Simulation summary

Crystal  Symmetry  Functional  Remark  Result  observed
Cs2I3  #164  HSE06  -  calculated lowest direct bandgap 2.80 eV  -
Th2N2S  P-3m1  HSE06  -  calculated lowest direct bandgap 2.59 eV; mass per unit volume 9.07 g/cc; E_compound − E_competing phases -295 meV atom⁻¹  density = 9.04 g/cm³ (Ce2O2S type, X-ray density, X-ray diffraction)
BeCl2  #199  r2SCAN0  -  calculated lowest direct bandgap 9.08 eV; mass per unit volume 1.67 g/cc; E_compound − E_competing phases 15 meV atom⁻¹  BeCl2 (orthorhombic, Ibam): density = 1.899 g/cm³ (298 K)
KBaAs  #194  HSE06  -  calculated lowest direct bandgap 0.76 eV  -
Ba2BiInSe5  Cmc21  HSE06  -  calculated lowest direct bandgap 2.10 eV  -
Cd2B2O5  Pc  r2SCANh  -  calculated lowest direct bandgap 3.87 eV; mass per unit volume 5.34 g/cc  -
YGaWO6  #149  HSE06  -  calculated lowest direct bandgap 4.47 eV  -
BaTeF8  #82  HSE06  -  calculated lowest direct bandgap 5.26 eV  -
Cs2SrF4  #55  HSE06  -  calculated lowest direct bandgap 7.62 eV  -
NaP2N3F2  Cm  HSE06  -  calculated lowest direct bandgap 6.75 eV; mass per unit volume 2.38 g/cc; E_compound − E_competing phases -29 meV atom⁻¹  -
RbNiCl3  P63/mmc  r2SCAN  -  calculated lowest direct bandgap 2.57 eV  -
KScCl2F2  #123  r2SCAN  -  calculated lowest direct bandgap 4.90 eV  -
Li8Sb2O9  #2  HSE06  -  calculated lowest direct bandgap 4.31 eV  -
CoSiSe  #14  HSE06  -  calculated lowest direct bandgap 0.72 eV  -
Sr2NiPoO6  #14  r2SCAN+U  -  calculated lowest direct bandgap 0.92 eV  -
InSiI5  P21/m  r2SCAN  -  calculated lowest direct bandgap 1.14 eV  -
TlPbLaSe6  #97  HSE06  -  calculated lowest direct bandgap 1.45 eV  -
SrAc2Te4  C2/m  HSE06  -  calculated lowest direct bandgap 2.48 eV  -
Sr2Ta2O7  Cmcm  HSE06  -  calculated lowest direct bandgap 4.50 eV; calculated E_gap with SO coupling 4.47 eV; mass per unit volume 7.00 g/cc; E_compound − E_competing phases -21 meV atom⁻¹  band gap = 4.6 eV (powder), band gap = 4.6 eV
K2NaGaAs2  #72  HSEsol  -  calculated lowest direct bandgap 1.60 eV; mass per unit volume 3.31 g/cc; E_compound − E_competing phases -52 meV atom⁻¹  density = 3.25 g/cm³ (X-ray density)
GaVO4  #82  r2SCAN  -  calculated lowest direct bandgap 4.03 eV  -
SmHoIn2O6  #38  HSE06  4f levels left out  calculated lowest direct bandgap 4.32 eV  -
MgP2O4F4  #82  HSE06  -  calculated lowest direct bandgap 7.77 eV  -
Cs2KMg3P3  #189  HSE06  -  calculated lowest direct bandgap 1.55 eV  -
Mg3PtSiS7  P63  r2SCANh  -  calculated lowest direct bandgap 2.18 eV; mass per unit volume 3.64 g/cc; E_compound − E_competing phases 86 meV atom⁻¹  -
AcOCl  P4/nmm  HSE06  -  calculated lowest direct bandgap 5.82 eV  -
C4N4S4  #12  HSE06+D3  -  calculated lowest direct bandgap 2.83 eV; mass per unit volume 1.99 g/cc; E_compound − E_competing phases 339 meV atom⁻¹  -
CsAgBr2  #119  HSE06  -  calculated lowest direct bandgap 3.71 eV  -
KMgBr3  #160  HSE06  -  calculated lowest direct bandgap 4.75 eV; mass per unit volume 2.95 g/cc  -
Cd(OH)2  #164  HSE06  -  calculated lowest direct bandgap 3.78 eV  -
ordered Ba0.5Sr0.5F2  #166  HSE06  -  calculated lowest direct bandgap 8.80 eV  -
LaCrSe3  #62  r2SCAN  -  calculated lowest direct bandgap 0.34 eV  -